Simulation summary

When TiIrCo2 in P4/mmm is calculated with GGA-PBEsol, the minimum optical phonon frequency ω<sub>min</sub> at the Γ point (imaginary modes negative) is 168.2 cm-1, the phonon-limited basal-plane resistivity at 300 K is 17.88 μΩ·cm, the phonon-limited resistivity along the c axis at 300 K is 13.00 μΩ·cm, the λ is 0.399 and the conduction-electron mean free path at 300 K is 5.172 nm.

When rhombohedral SrRaSTe in R3m, no. 160 is calculated with HSE, the theoretical E<sub>g</sub> is 2.51 eV.

We ran r²SCAN on Ta2HfW3 in Cmmm and found that its theoretical E<sub>g</sub> is 0.00 eV.

We ran PET-OMAD-S (machine-learned potential) on rhombohedral GaAuS<sub>2</sub> in R-3m, no. 166 and found that its elastic tensor component C<sub>44</sub> is 6.40 GPa and its Hill-averaged Poisson ratio is 0.385.

When tetragonal Ag<sub>4</sub>Zn<sub>4</sub>Ge in I4/mmm, no. 139 is calculated with MACE-MPA-0 (machine-learned potential), the bulk modulus B is 73 GPa.

We ran LDA on monoclinic Al<sub>2</sub>Au<sub>2</sub>Se<sub>3</sub>Te in C2, no. 5 and found that its V/N is 24.2 Å³/atom.

When hexagonal Ga<sub>2</sub>CuAuO<sub>4</sub> in P-6m2, no. 187 (under 4 GPa) is calculated with r2SCAN+D4, the theoretical E<sub>g</sub> is 0.71 eV.

We ran LDA on RbKO2 in C2/c (+0.75% uniaxial strain along [001]) and found that its theoretical E<sub>g</sub> is 1.95 eV.

We ran GW (G0W0 from PBEsol) on monoclinic Y<sub>4</sub>MgSe<sub>7</sub> in Cm, no. 8 and found that its theoretical minimum direct band gap is 2.001 eV.

We ran GGA-PBEsol on hexagonal CuLaO<sub>2</sub> in P6<sub>3</sub>/mmc, no. 194 and found that its V/N is 17.7 Å³/atom. As measured, CuLaO2 (R-3m) has a volume of 18.10 Å³/atom (diffraction).

When Mn2As2O7 in C2/m is calculated with PET-OMat-S (machine-learned potential) (remark: not the ground state; without LO-TO splitting), the maximum zone-center phonon frequency (no LO-TO splitting) is 912 cm-1.

We ran GW (G0W0 from r2SCAN) on tetragonal TiTlAuAg<sub>2</sub>S<sub>4</sub> in P-42m, no. 111 and found that its theoretical E<sub>g</sub> is 2.29 eV.

We ran PBEsol on HSE06 bands + SOC on B2PAs in I-42d (+1.6% biaxial strain in the (100) plane) and found that its mean mobility of electrons over crystal directions at 300 K is 2047 cm2/V·s, its mean electron mobility in the plane of strain at 300 K is 2846 cm2/V·s, its μ<sub>e</sub> at 300 K (⊥ strained plane) is 448.7 cm2/V·s, its μ<sub>p</sub> at 300 K (isotropic average) is 4558 cm2/V·s, its μ<sub>p</sub> (∥ strained plane, avg., 300 K) is 4944 cm2/V·s and its p-type carrier mobility at 300 K, perpendicular to the plane of applied strain is 3784 cm2/V·s.

When cubic ZnBa<sub>2</sub>SeO<sub>6</sub> in Fm-3m, no. 225 (biaxially strained by -1.2% in the (001) plane) is calculated with r2SCAN+D3(BJ), the strain energy E<sub>s</sub> is 1.575 meV per atom and the direction-averaged in-plane stress σ<sub>ip</sub> (positive for tension) is -1.801 GPa.

When HfSnO4 in I41/amd is calculated with GW (G0W0 from HSE06), the theoretical E<sub>g</sub> is 4.75 eV.

We ran optB86b-vdW on orthorhombic Mg<sub>2</sub>SrO<sub>3</sub> in Immm, no. 71 and found that its V/N is 12.3 Å³/atom.

We ran PET-OMat-S (machine-learned potential) on orthorhombic PdIrSi<sub>2</sub> in Pmn2<sub>1</sub>, no. 31 and found that its G<sub>H</sub> is 86.04 GPa, its Hill Young's modulus E<sub>H</sub> is 223.4 GPa, its Hill-averaged Poisson ratio is 0.298, its longitudinal wave speed c<sub>L</sub> in a polycrystal is 5.475 km s⁻¹, its polycrystalline shear wave velocity is 2.937 km s⁻¹ and its Debye temperature from elastic constants is 398.0 K.

When orthorhombic Pd<sub>2</sub>Cr<sub>3</sub> in Fmmm, no. 69 is calculated with HISS, the theoretical E<sub>g</sub> is 0.00 eV.

We ran optPBE-vdW on tetragonal VMgGe in P4/nmm, no. 129 and found that its theoretical E<sub>g</sub> is 0.00 eV.

We ran GGA-PBEsol on Cs2MgI4 in I4/mmm (remark: doubtful: two programs disagree under PBEsol) and found that its hole effective mass m<sub>h</sub>* harmonically averaged over directions is 1.112 mₑ.

When Cs2AcLaSe2S2 in P2/m is calculated with rev-vdW-DF2, the ΔE<sub>f</sub> is -1.93 eV per atom.

When HfPtPdZn in I-4m2 is calculated with GGA-PBEsol, the electronic DOS in a window of about ±0.2 eV centered on the Fermi energy is 0.331 states/eV per atom, the mean carrier speed at the Fermi energy is 2.511 10⁵ m/s, the G<sub>H</sub> is 54.43 GPa, the Hill Young's modulus E<sub>H</sub> is 149.0 GPa, the elastic tensor component C<sub>11</sub> is 210.7 GPa and the elastic tensor component C<sub>12</sub> is 172.0 GPa.

We ran TPSS on In2Al4As3PSb2 in C2 (remark: doubtful: it includes the strain energy of another functional's geometry) and found that its energy of mixing ΔE<sub>mix</sub> (reference states: InAl<sub>2</sub>P<sub>2</sub>Sb and InAl<sub>2</sub>As<sub>2</sub>Sb, both in space group Imm2) is -0.826 meV per atom.

We ran GW (G0W0 from r2SCAN) on cubic PbCaF<sub>6</sub> in Fm-3m, no. 225 (under 8 GPa) and found that its theoretical E<sub>g</sub> is 8.24 eV.